Crystal & Space group & Method & Result & experiment \\
\hline
monoclinic Ba$_{9}$La$_{2}$S$_{12}$ & C2/m & r2SCAN+rVV10 shifted to the HSE06 gap & b-axis refractive index at 589 nm 2.24; refractive index along the a axis at 589 nm 2.24; RI (λ = 589 nm, ⊥ ab plane) 2.25 & - \\
triclinic C$_{12}$H$_{12}$N$_{4}$O$_{3}$ & P$\bar{1}$ & r2SCAN+rVV10 shifted to the HSE06 gap & index of refraction at 31° to the a-axis for a wavelength of 589 nm 1.54; principal refractive index at 589 nm (38° from b) 1.99; n at 589 nm along the indicatrix axis 50° from the crystallographic c axis 2.39 & - \\
trigonal HfZr$_{2}$Se$_{6}$ & P$\bar{3}$m1 & r2SCAN+rVV10 shifted to the HSE06 gap & n$_{o}$(589 nm) 4.66; refractive index n$_{c}$ at 589 nm 3.81 & - \\
monoclinic Mg$_{3}$Si$_{2}$As$_{4}$ & C2/c & r2SCAN shifted to the HSE06 gap & index of refraction at 22° to the a-axis for a wavelength of 589 nm 4.04; b-axis refractive index at 589 nm 4.40; n at 589 nm along the indicatrix axis 11° from the crystallographic c axis 4.49 & - \\
triclinic Np$_{2}$O$_{5}$Cl$_{4}$ & P$\bar{1}$ & r2SCAN+rVV10 shifted to the HSE06 gap & index of refraction at 35° to the a-axis for a wavelength of 589 nm 2.01; n at 589 nm along the indicatrix axis 13° from the crystallographic c axis 2.55; principal refractive index at 589 nm (46° from b) 2.80 & - \\
monoclinic Mg$_{2}$WMoO$_{6}$ & P2$_{1}$/c & r2SCAN+U shifted to the HSE06 gap & refractive index (589 nm, nearly ⊥ ab plane) 2.28; index of refraction at 5° to the a-axis for a wavelength of 589 nm 2.80; b-axis refractive index at 589 nm 2.93 & - \\
tetragonal Li$_{2}$MgCdBi$_{2}$ & P$\bar{4}$m2 & r2SCAN+rVV10 shifted to the HSE06 gap & n$_{o}$(589 nm) 4.07; refractive index n$_{c}$ at 589 nm 4.02 & - \\
monoclinic Cs$_{2}$TcCl$_{2}$F$_{4}$ & C2/m & r2SCAN+rVV10 shifted to the HSE06 gap & n at 589 nm along the indicatrix axis 45° from the crystallographic c axis 1.63; b-axis refractive index at 589 nm 1.66; index of refraction at 41° to the a-axis for a wavelength of 589 nm 1.82 & - \\
orthorhombic MgWO$_{4}$ & Pbcn & r2SCAN shifted to the HSE06 gap & refractive index along the a axis at 589 nm 2.21; b-axis refractive index at 589 nm 2.06; refractive index n$_{c}$ at 589 nm 2.23 & MgWO4 (P2/c): refractive index = 2.016 (at 1064 nm, middle principal value, prisms) \\
monoclinic PbFe$_{2}$I$_{8}$ & C2/m & r2SCAN+U+rVV10 shifted to the HSE06 gap & b-axis refractive index at 589 nm 2.51; n at 589 nm along the indicatrix axis 35° from the crystallographic c axis 2.80; index of refraction at 40° to the a-axis for a wavelength of 589 nm 3.10 & - \\
orthorhombic Na$_{2}$CaRuO$_{4}$ & Imma & r2SCAN shifted to the HSE06 gap & refractive index along the a axis at 589 nm 2.22; b-axis refractive index at 589 nm 2.01; refractive index n$_{c}$ at 589 nm 2.26 & - \\
trigonal MgIrF$_{6}$ & P312 & r2SCAN shifted to the HSE06 gap & n$_{o}$(589 nm) 1.70; refractive index n$_{c}$ at 589 nm 1.72 & - \\
monoclinic MgFeCr$_{4}$O$_{8}$ & Cm & r2SCAN+U shifted to the HSE06 gap & index of refraction at 589 nm approximately perpendicular to the bc-plane 2.15; b-axis refractive index at 589 nm 2.19; n at 589 nm along the indicatrix axis 5° from the crystallographic c axis 2.21 & - \\
orthorhombic CeCd$_{3}$As$_{3}$ & Cmcm & r2SCAN+rVV10 shifted to the HSE06 gap & refractive index along the a axis at 589 nm 4.40; b-axis refractive index at 589 nm 4.47; refractive index n$_{c}$ at 589 nm 4.43 & - \\
orthorhombic LaGdS$_{3}$ & Pnma & r2SCAN shifted to the HSE06 gap & refractive index along the a axis at 589 nm 2.83; b-axis refractive index at 589 nm 2.85; refractive index n$_{c}$ at 589 nm 2.88 & - \\
rhombohedral K$_{3}$Tl$_{3}$ZrO$_{8}$ & R$\bar{3}$m & r2SCAN shifted to the HSE06 gap & n$_{o}$(589 nm) 2.21; refractive index n$_{c}$ at 589 nm 1.96 & - \\
monoclinic PbInBr$_{3}$ & P2$_{1}$/m & r2SCAN+rVV10 shifted to the HSE06 gap & n at 589 nm along the indicatrix axis 31° from the crystallographic c axis 2.39; index of refraction at 37° to the a-axis for a wavelength of 589 nm 2.46; b-axis refractive index at 589 nm 2.50 & - \\
rhombohedral Na$_{2}$LaInCl$_{6}$ & R3 & r2SCAN+rVV10 shifted to the HSE06 gap & n$_{o}$(589 nm) 1.81; refractive index n$_{c}$ at 589 nm 1.79 & - \\
Y2SiI2 & P-3m1 & r2SCAN+rVV10 shifted to the HSE06 gap & n$_{o}$(589 nm) 1.88; refractive index n$_{c}$ at 589 nm 3.29 & - \\
monoclinic SrMnF$_{5}$ & C2/c & r2SCAN+U shifted to the HSE06 gap & n at 589 nm along the indicatrix axis 9° from the crystallographic c axis 1.48; b-axis refractive index at 589 nm 1.54; index of refraction at 589 nm approximately perpendicular to the bc-plane 1.54 & - \\
rhombohedral SrTaF$_{6}$ & R$\bar{3}$m & r2SCAN shifted to the HSE06 gap & n$_{o}$(589 nm) 1.42; refractive index n$_{c}$ at 589 nm 1.41 & - \\
trigonal HfTaMoO$_{6}$ & P$\bar{3}$1c & r2SCAN+U shifted to the HSE06 gap & n$_{o}$(589 nm) 2.40; refractive index n$_{c}$ at 589 nm 2.26 & - \\
NiGa2O4 & Imma & r2SCAN+U shifted to the HSE06 gap & refractive index along the a axis at 589 nm 1.96; b-axis refractive index at 589 nm 1.98; refractive index n$_{c}$ at 589 nm 1.97 & - \\
Ce2N2Te & I4/mmm & r2SCAN shifted to the HSE06 gap & n$_{o}$(589 nm) 3.96; refractive index n$_{c}$ at 589 nm 4.11 & - \\
C8H2I3NO4Pb & P31 & r2SCAN+rVV10 shifted to the HSE06 gap & n$_{o}$(589 nm) 2.25; refractive index n$_{c}$ at 589 nm 1.88 & - \\
monoclinic C$_{6}$H$_{8}$O$_{5}$ & P2/c & r2SCAN+rVV10 shifted to the HSE06 gap & b-axis refractive index at 589 nm 1.57; refractive index at 589 nm normal to the bc plane 1.86; refractive index n$_{c}$ at 589 nm 1.95 & - \\
hexagonal BaCa$_{3}$S$_{4}$ & P6$_{3}$/mmc & r2SCAN+rVV10 shifted to the HSE06 gap & n$_{o}$(589 nm) 2.22; refractive index n$_{c}$ at 589 nm 2.26 & - \\
Ca4CmO(BO3)3 & Cm & r2SCAN shifted to the HSE06 gap & n at 589 nm along the indicatrix axis 22° from the crystallographic c axis 1.73; b-axis refractive index at 589 nm 1.74; index of refraction at 33° to the a-axis for a wavelength of 589 nm 1.76 & - \\
orthorhombic CsAgHgS$_{2}$ & Cmme & r2SCAN+rVV10 shifted to the HSE06 gap & refractive index along the a axis at 589 nm 2.54; b-axis refractive index at 589 nm 2.50; refractive index n$_{c}$ at 589 nm 2.49 & - \\
alluaudite-type Na$_{2}$Fe$_{3}$(PO$_{4}$)$_{3}$ & - & r2SCAN+U shifted to the HSE06 gap & principal refractive index at 589 nm (13° from b) 1.48; n at 589 nm along the indicatrix axis 22° from the crystallographic c axis 1.55; index of refraction at 41° to the a-axis for a wavelength of 589 nm 1.78 & - \\
RbPbIF2 & Cmcm & r2SCAN shifted to the HSE06 gap + spin-orbit coupling & refractive index along the a axis at 589 nm 2.01; b-axis refractive index at 589 nm 1.96; refractive index n$_{c}$ at 589 nm 2.01 & - \\
Cl6 Cr1 Rb1 Sn1 & P312 & r2SCAN+U+rVV10 shifted to the HSE06 gap & n$_{o}$(589 nm) 1.93; refractive index n$_{c}$ at 589 nm 1.84 & - \\